Computed values

- HfO2 (P42/nmc), -2.4% biaxial strain in the (001) plane: GGA-PBEsol mean atomic volume 10.5 Å3/atom; vs expt.: unstrained HfO2 (P21/c): volume = 11.53 Å³/atom (diffraction)
- double perovskite barium indium tantalate: r2SCAN meta-GGA mean atomic volume 14.4 Å3/atom
- L12 PdCu3, (001) biaxial strain, ε = +1%: GGA-PBEsol mean atomic volume 12.3 Å3/atom; vs expt.: unstrained PdCu3 (Pm-3m): volume = 12.56 Å³/atom (diffraction)
- tetragonal Sn2ZnSe3 (No. 139): SevenNet-0 (machine-learned potential) mean atomic volume 25.5 Å3/atom